Q: What does HSE06@PBE give for WSSe [P-3m1] (+2% biaxial strain in the (0001) plane, other dimensions held)?
A: The calculated band gap is 0.7 eV.
In experiments on WSSe (P3m1), the optical gap is 1.89 eV (film, 1 layer, 4 K, reflectance contrast and photoluminescence).

Task: estimate the PBEsol result for Pb2HfTiO6 [Fm-3m] (+2.25% biaxial strain in the (001) plane, other dimensions held).
Answer: calculated band gap 2.3 eV

Task: estimate the HSE06@PBE result for InGaO3 [R3c] (+3% (0001) biaxial strain, out-of-plane dimension fixed).
Answer: calculated band gap 2.7 eV
Experiment gives unstrained InGaO3 (β-Ga2O3 type, C2/m) a band gap of 3.3 eV (approximate).

Task: estimate the GW (G0W0@PBE) result for RbPb2PBr2 [P-6m2].
Answer: calculated band gap 0.6 eV

Q: What does r2SCAN give for Al5P4As [I-4] (-1% equibiaxial strain in (001))?
A: The calculated band gap is 1.8 eV.

Q: What does r2SCAN give for L12 Ni3Mn?
A: The calculated band gap is 0.0 eV.
In the lab, it shows a band gap of 0 eV (ordered fcc, metallic, no gap).

Q: What does HSE06 give for SnF2Br2 [Cmmm] (-1.2% biaxial strain in the (010) plane)?
A: The calculated band gap is 2.6 eV.

Q: What does PBE give for TlBiSe2 [R-3m] (at 3 GPa)?
A: The calculated band gap is 0.0 eV.

Task: estimate the HSE06@PBE result for LuGaAl2O6 [R3] (+2.4% (10-10) biaxial strain, out-of-plane dimension fixed).
Answer: calculated band gap 5.0 eV

Q: What does HSE06@PBE give for PbZnS2 [P63mc] (on the lattice of PbZnSe2)?
A: The calculated band gap is 1.8 eV.

Q: What does HSE06 give for GaAl2P3 [P3m1] (on the lattice of InAl2P3)?
A: The calculated band gap is 2.3 eV.

Q: What does GW (G0W0@PBE) give for open-framework Si (Si24) [Cmcm]?
A: The calculated band gap is 1.0 eV.
As measured, it has a band gap of 1.3 eV (orthorhombic o-Si24 (CAS zeolite type), quasidirect, approximate).

Task: estimate the PW91 result for KInSe2 [I-42d].
Answer: calculated band gap 1.4 eV
In the lab, KInSe2 (C2/c) shows a band gap of 2.71 eV (film, UV/visible spectroscopy).

Q: What does HSEsol give for CuGaO2 [P4mm]?
A: The calculated band gap is 0.0 eV.
When CuGaO2 (delafossite) is measured, the optical gap is 3.6 eV (direct absorption edge).

Task: estimate the GW (G0W0@PBE) result for ScInN2 [P3m1].
Answer: calculated band gap 2.0 eV

Q: What does PBE+D3(BJ) give for TaW3Se5Te3 [Pm] (+1.5% uniaxial deformation along [100], cell otherwise fixed)?
A: The calculated band gap is 0.0 eV.

Task: estimate the r2SCAN result for Ru5GeSi2 [P2/m].
Answer: calculated band gap 0.0 eV

Q: What does PBE give for Ni2B [I4/mcm] (-1% equibiaxial strain in (100))?
A: The calculated band gap is 0.0 eV.
Experiment gives unstrained Ni2B (I4/mcm) a band gap of 0 eV (metallic, no gap).

Task: estimate the HSE06 result for TiSiC2 [P63mc].
Answer: calculated band gap 1.9 eV

Task: estimate the PBE result for Sn2SbS2Cl3 [Cmc21].
Answer: calculated band gap 0.8 eV

Q: What does PBEsol give for MgCo3Ni3Sn6 [Cmm2] (-0.8% biaxial strain in the (001) plane)?
A: The calculated band gap is 0.0 eV.

Task: estimate the HSE06 result for monoclinic WO2 (with the lattice vectors of HfO2) (remark: doubtful: the step to a band edge, which was taken from another method's bands, may not hold here).
Answer: calculated band gap 0.0 eV

Q: What does LDA give for WGeSi [I4mm] (external pressure of 6 GPa)?
A: The calculated band gap is 0.0 eV.

Task: estimate the GFN1-xTB (tight binding) result for AlB5P6 [P-62m] (external pressure of 2 GPa).
Answer: calculated band gap 0.2 eV

Q: What does HSE06@PBE give for monoclinic AlGaO3?
A: The calculated band gap is 5.2 eV.
Measurements on AlGaO3 (alloy, R-3c) find a band gap of 6.45 eV (film, XPS energy-loss onset).

Q: What does HSE06@PBE give for HfPtS4 [P2/m] (uniaxial strain ε = -1.5% along [100])?
A: The calculated band gap is 1.2 eV.

Q: What does HSE06 give for Ba3ZrTi2O9 [Pmm2] (uniaxial strain ε = +2% along [001])?
A: The calculated band gap is 3.7 eV.

Task: estimate the PBEsol result for cubic perovskite PbZrO3 (starting symmetry: Pmmm).
Answer: calculated band gap 2.3 eV

Q: What does HSE06 give for HgGaSSe [P-6m2]?
A: The calculated band gap is 0.7 eV.

Task: estimate the HSE06@PBE result for Li2NbBiO6 [R3].
Answer: calculated band gap 1.5 eV

Task: estimate the GFN1-xTB (tight binding) result for 8H-SiC (uniaxial strain ε = +1% along [1-100]).
Answer: calculated band gap 2.1 eV
When unstrained SiC (8H, P63mc) is measured, the band gap is 2.86 eV (indirect, exciton gap).

Q: What does LDA give for RhCo3Pt [R3m]?
A: The calculated band gap is 0.0 eV.